First-principles data

NaBaZrBiO6 in F-43m (-2.4% biaxial strain in the (001) plane) was studied in HSE06@PBE, where its calculated E_g (direct) equals 3.273 eV.
Within LDA (VWN), WSSe in P-6m2 is found to have a calculated E_g (direct) of 0.993 eV. As measured, WSSe (alloy, P63/mmc) has an optical gap of 1.77 eV (1 layer, micro-photoluminescence peak).
HfGeO₄ in Cmmm (biaxially strained by -1% in the (001) plane) was studied in LDA, where its calculated E_g (direct) equals 1.669 eV.
ordered Ge₀.₅Si₂.₅N₄ in I4̄ was studied in HSE06, where its calculated E_g (direct) equals 5.614 eV.
wurtzite MgO in P6₃mc was studied in GW (G0W0 from LDA), where its calculated E_g (direct) equals 6.121 eV. Experiment gives MgO (Fm-3m) a band gap of 7.83 eV.
PdPtRb₄F₁₂ in R3̄m ((0001) in-plane biaxial strain of -2.4%, no out-of-plane cell relaxation) was studied in rev-vdW-DF2, where its calculated E_g (direct) equals 1.559 eV.
Within PBE, h-BN in P63/mmc (at 1 GPa) is found to have a calculated E_g (direct) of 3.375 eV. Experiment gives BN (hexagonal (h-BN), P63/mmc) a smallest direct gap of 6.4 eV (film, 300 K, photocurrent spectroscopy).
Ti₂Si₃C₅ in R3m (biaxially strained by -2.4% in the (0001) plane) was studied in rSCAN, where its calculated E_g (direct) equals 1.185 eV.
HfSiO₄ in P2 was studied in PBEsol, where its calculated E_g (direct) equals 4.668 eV.
GeTiO₃ in Amm2 (under 4 GPa pressure) was studied in PBE, where its calculated E_g (direct) equals 2.381 eV.
Within PBE0, ordered PbTe₀.₅S₀.₅ in R3̄m (biaxially strained by +3% in the (0001) plane) is found to have a calculated E_g (direct) of 1.658 eV.
Within HSE06@PBE, ordered Ga₀.₅Al₁.₅O₃ in Pm is found to have a calculated E_g (direct) of 4.839 eV. When Ga0.5Al1.5O3 (alloy, R-3c) is measured, the band gap is 7.88 eV (film, XPS energy-loss onset).
BaSrHf2O6 in P4/mmm (+3% biaxial strain in the (001) plane, other dimensions held) was studied in LDA, where its calculated E_g (direct) equals 3.587 eV.
Al12Sb3PAs8 in Cm was studied in PBE0@PBE, where its calculated E_g (direct) equals 2.760 eV.
Within LAK, TiZr₂SiO₈ in Cmmm is found to have a calculated E_g (direct) of 2.082 eV.
Within HSE03, wurtzite GaP in P63mc is found to have a calculated E_g (direct) of 1.910 eV. In experiments on GaP (P63mc), the band gap is 2.19 eV (nanostructure, film, 10 K, photoluminescence excitation).